Simulation summary

1. gupeiite (Fe3Si), ε_[001] = -1.6%, uniaxial: DFT-HSE06 volume 12.3 Å³ per atom [experimental value: unstrained Fe3Si (Fm-3m): volume = 11.34 Å³/atom (diffraction)]
2. Mg2ZnC3N6 (C2/m, #12): PET-MAD-S 1.6 (machine-learned potential) S-wave velocity of the polycrystalline material 3.744 km/s, Debye temperature from elastic wave velocities 565.4 K
3. TaIrCu2 (I4/mmm, #139): PET-MAD-S 1.6 (machine-learned potential) (remark: without LO-TO splitting) ω_max(Γ) 224 cm⁻¹
4. LiNi2Si (Fm-3m, #225): PET-OMat-S (machine-learned potential) (remark: without LO-TO splitting) ω_max(Γ) 506 cm⁻¹
5. TiNb2Si6 (C222, #21): DFT (LDA) calculated electronic band gap 0.00 eV
6. YNiLiSi2 (I-4m2): DFT-HSE06 (remark: without LO-TO splitting) ω_max(Γ) 533 cm⁻¹
7. MgBe2Sb2 (P-3m1, #164): PET-OMat-S (machine-learned potential) E_f 0.04 eV/atom
8. Ba3LaO4 (C2/m, #12): DFT-HSE06 bulk modulus K 82 GPa